Simulation summary

[SevenNet-l3i5 (machine-learned potential)] ordered Si0.5Ge0.125Sn0.375 in Cm, No. 8, ε_[100] = -3%, uniaxial: V/N = 25.6 Å3/atom
[r²SCAN+D3(BJ)-ATM] BaHfSb2O8 in P-3m1, No. 164 (remark: without LO-TO splitting): highest-frequency Γ mode without LO–TO splitting = 941 cm-1
[r²SCAN+rVV10] lutetium scandate (LuScO3) in P21/m, No. 11: E_f = -3.83 eV/atom
[PET-OMAD-S (machine-learned potential)] BeAg2SiTe4 in I-42m, No. 121: bulk modulus = 51 GPa
[PBEsol] calcium tungstate (CaWO4) in P2/c, No. 13: bulk modulus = 87 GPa [lab value: CaWO4 (scheelite, I41/a): bulk modulus 74 GPa (powder, ADXRD in diamond-anvil cell)]
[HSE06+D3] ZrTeS4 in C2/m, No. 12: a-axis length = 13.60 Å, lattice parameter b = 3.705 Å, lattice parameter c = 6.529 Å, ρ = 3.979 g/cm^3, mean NN distance = 2.576 Å, lattice angle β of the conventional cell = 118.3 degrees
[PBEsol] InBPSb in Pmm2, No. 25: electronic DOS in a window of about ±0.2 eV centered on the Fermi energy = 0.243 states/eV per atom
[PET-OMAD-S (machine-learned potential)] LiMgTeI in P3m1, No. 156: bulk modulus = 24 GPa